DFT results

[DFT (PBEsol)] VGe2Sb (space group R3m), (11-20)-oriented surface, 5.5 Å slab: work function φ = 4.30 eV
[DFT (PBEsol)] rock-salt LuN, (001)-oriented surface, 9.4 Å slab: work function φ = 3.13 eV
[RPBE] Ti7C2N5 (space group C2/m), (100)-oriented surface, 9.4 Å slab: work function φ = 2.67 eV
[DFT (PBEsol)] RhGe, (100)-oriented film, thickness ~9 Å, Si replacing the outermost Ge atoms: work function φ = 4.95 eV
[DFT (r2SCAN)] Ta2NbN3 (space group Amm2), (010)-oriented surface, 5.9 Å slab: work function φ = 4.37 eV
[DFT (LDA)] HfMoCN (space group P3m1), (11-20)-oriented surface, 7.4 Å slab: work function φ = 3.90 eV
[RPBE] InP, (10-10) film, about 10 Å thick, with Sb for the outermost P: work function φ = 4.74 eV
[DFT (r2SCAN)] Cu2PdSn (space group P21/m), (010) surface, 6.6 Å film: work function φ = 4.67 eV
[DFT (PBEsol)] Ta2O5, (010) film, about 13 Å thick, with S for the outermost O: work function φ = 4.35 eV
[DFT (PBE)] B31 NiSi, (100)-oriented surface, 10.2 Å slab: work function φ = 4.67 eV; vs measured: NiSi (Pnma): work function = 4.82 eV
[DFT (PBE)] NiPb3P4 (space group I-42m), (100)-oriented surface, 14.8 Å slab: work function φ = 4.23 eV
[DFT (PBE)] WGe2 (space group I4/mmm), (001)-oriented surface, 4.1 Å slab: work function φ = 4.51 eV
[optB88-vdW] hcp Hf, (11-20)-oriented surface, 4.8 Å slab: work function φ = 2.91 eV; vs measured: Hf (P63/mmc): work function = 4 eV
[DFT (PBE)] hexagonal ZrRuP, (10-10)-oriented surface, 16.7 Å slab: work function φ = 3.55 eV
[PBE+D3(BJ)] YInCl2 (space group R3m), two-dimensional (2D) nanosheet, 3 ML (remark: doubtful): work function φ = 4.56 eV
[DFT (PBE)] Ta3MoCo2 (space group Fmm2), (110)-oriented surface, 6.4 Å slab: work function φ = 4.39 eV
[PBE+D3(BJ)] CuO (space group P4_2/mmc), (101)-oriented surface, 10.2 Å slab: work function φ = 5.46 eV; vs measured: CuO (C2/c): work function = 5.34 eV (photoelectric threshold of semiconductor, surface possibly not fully clean)
[r2SCAN+rVV10] Ni3S2, (10-11) film, about 12 Å thick, with Ga for the outermost Ni: work function φ = 4.36 eV
[DFT (PBE)] ZrTiNbN3 (space group Imm2), (010)-oriented surface, 6.6 Å slab: work function φ = 2.74 eV
[DFT (r2SCAN)] Au (space group Fm-3m), (110) surface, 11.4 Å film: work function φ = 4.97 eV; vs measured: work function = 5.2 eV (fcc, single crystal, (110) face)
[DFT (PBEsol)] TaVC2 (space group P4/mmm), (110)-oriented surface, 10.8 Å slab: work function φ = 3.95 eV
[r2SCAN+D4] rock-salt InN, (001)-oriented surface, 9.3 Å slab: work function φ = 4.31 eV
[DFT (PBE)] TiTaAl4 (space group Amm2), (010)-oriented surface, 3.9 Å slab: work function φ = 4.16 eV
[hybrid DFT (HSE06)] C (space group Fmmm), sheet, 2 layers: work function φ = 4.22 eV; vs measured: C (graphene, P63/mmc): work function = 4.31 eV (monolayer, film, 300 K, scanning Kelvin probe microscopy with gold-calibrated tip)